According to WC, Ba2ZrTiO6 [P4/mmm] (at 16 GPa) has a calculated electronic band gap of 2.01 eV. When Ba2ZrTiO6 (alloy, Pm-3m) at ambient pressure is measured, the band gap is 3.3 eV (diffuse reflectance).